DFT results

CrMo$_2$Si$_2$ (P4/mbm); PBEsol; bulk modulus K: 203 GPa
orthorhombic CoNa2O3 (Cmc21); r²SCAN+U; largest altermagnetic splitting between spin-up and spin-down bands: 0.15 eV; average altermagnetic (AM) splitting of opposite-spin bands: 0.031 eV; energy of the lowest non-altermagnetic order relative to the lowest altermagnetic order: 0.0 meV per magnetic atom
AlSe$_5$YZn$_2$ (R3m); optB86b-vdW; atomic volume: 24.8 Å³/atom
MnO$_4$Ti (I4$_1$md); r2SCAN; bulk modulus K: 242 GPa
HfSn$_3$ (P2/m); r2SCAN; ΔH$_f$: -0.15 eV/atom
GaGeNbO$_6$ (P321), without spin polarization; r²SCAN+U; calculated minimum direct energy gap: 3.50 eV
Mg$_2$SiO$_4$ (magnesium orthosilicate) (P$\bar{3}$m1), (11$\bar{2}$1) slab; r2SCAN (remark: may be polar); surface energy per unit area: 1.64 J m⁻²
Ga$_3$S$_6$Ti (P$\bar{3}$1m); r²SCAN+rVV10; G: 25 GPa; tensile modulus: 62 GPa
C$_3$Hf$_4$S$_2$V (P$\bar{3}$m1), j: 0.45, double counting: fixed, bands: r2scan, kelvin: 600; r²SCAN+DMFT at 600 K with J = 0.45 eV and a fixed double counting; magnetic-ion contribution to the states at the poorer edge of the DMFT gap (0 if there is no gap or a wide band sets it): 0.00 %
InN$_5$Si$_3$ (P2$_1$2$_1$2$_1$); r2SCAN; volumetric mass density: 4.24 g/cm3; formation energy with respect to competing phases: 60 meV/atom; E$_{coh}$: 5.44 eV/atom
GeY$_7$ (C2/m); r2SCAN; ΔH$_f$: -0.22 eV/atom
ScPtAs (F-43m), (110) surface; r2SCAN; surface energy per unit area: 1.43 J m⁻²
Fe$_3$GaNbZr (P$\bar{3}$m1); r2SCAN; atomic volume: 14.5 Å³/atom
Sb$_4$Sr$_5$V (R3); r2SCAN; volumetric mass density: 4.85 g/cm3; formation energy with respect to competing phases: 46 meV/atom; E$_{coh}$: 3.47 eV/atom
N$_4$SiWZn (Pc); r2SCAN; volumetric mass density: 6.06 g/cm3; formation energy with respect to competing phases: 145 meV/atom; E$_{coh}$: 5.36 eV/atom
Co$_2$NaS$_4$ (P2/m), double counting: fixed, bands: pbesol, kelvin: 600; PBEsol+DMFT at 600 K with a fixed double counting, paramagnetic; charge gap of the paramagnetic DMFT solution: 0.0 eV; correlation-induced mass enhancement calculated with DMFT: 1.19; γ per formula unit (DMFT): 14.5 mJ/(mol K²); largest PM-state long-lived site magnetic moment along one axis calculated with DMFT: 0.21 Bohr magnetons; largest unscreened (instantaneous) local moment along one axis within DMFT: 1.32 Bohr magnetons
Co$_2$Li$_3$N$_6$YZr$_2$ (Cm); r2SCAN; energy of the lowest non-altermagnetic order relative to the lowest altermagnetic order: -8.1 meV per magnetic atom
Ge$_3$W$_7$ (P4/nmm); r2SCAN; ΔH$_f$: 0.07 eV/atom
LiYF$_4$ (lithium yttrium fluoride) (I4$_1$/a); r2SCAN; atomic volume: 11.9 Å³/atom [measured: volume = 11.93 Å³/atom (diffraction)]
O$_5$RhSc$_2$ (Cc); r2SCAN (remark: the magnetic order is undecided); magnetization M: 0.10 Bohr magnetons per atom
S$_4$TiW (P6$_3$/mmc); r²SCAN+rVV10; volumetric mass density: 5.31 g/cm3; formation energy with respect to competing phases: 40 meV/atom; E$_{coh}$: 5.45 eV/atom; N(E$_F$): 0.15 per eV per atom
Cu$_2$O$_6$W (Pbcn); r2SCAN; magnetization M: 0.00 Bohr magnetons per atom
Ti3Se7 (P-1); r²SCAN+rVV10; calculated VBM–CBM gap: 0.00 eV
Al$_2$Mn$_2$Pa (I4/mmm); r2SCAN; maximum magnetic moment on an individual atom: 3.58 Bohr magnetons; saturation magnetisation μ_0M_s: 0.00 T; magnitude of the spin polarization at the Fermi level: 0.00 %; energy advantage of parallel spin alignment over the best alternative arrangement: -109 meV per magnetic atom
Ca$_3$Cr$_2$O$_7$ (Cmc2$_1$); r²SCAN+U; G: 82 GPa; tensile modulus: 211 GPa
YAsO4 (Cmcm); r2SCAN; atomic volume: 14.4 Å³/atom [measured: YAsO4 (I41/amd): volume = 12.40 Å³/atom (diffraction)]
CoO$_6$Sc$_2$Zr (Pna2$_1$); r²SCAN+U; volumetric mass density: 4.57 g/cm3; formation energy with respect to competing phases: 49 meV/atom
AlN$_4$TaTi (C2/m); r2SCAN; volumetric mass density: 7.69 g/cm3; formation energy with respect to competing phases: 150 meV/atom; E$_{coh}$: 6.42 eV/atom; N(E$_F$): 0.12 per eV per atom
Mg$_3$O$_5$Ru (Pmn2$_1$); r2SCAN; volumetric mass density: 4.80 g/cm3; E$_{coh}$: 5.19 eV/atom; N(E$_F$): 0.134 per eV per atom
InMnSi (P2$_1$); r2SCAN; maximum magnetic moment on an individual atom: 2.87 Bohr magnetons; saturation magnetisation μ_0M_s: 0.00 T; magnitude of the spin polarization at the Fermi level: 0.00 %; energy advantage of parallel spin alignment over the best alternative arrangement: -24 meV per magnetic atom
CsPbSe$_4$V (Pnma); HSE06; calculated VBM–CBM gap: 2.05 eV
V$_5$Si$_3$ (pentavanadium trisilicide) (C2/m), without spin polarization; r2SCAN; atomic volume: 13.0 Å³/atom [measured: V5Si3 (I4/mcm): volume = 13.21 Å³/atom (diffraction)]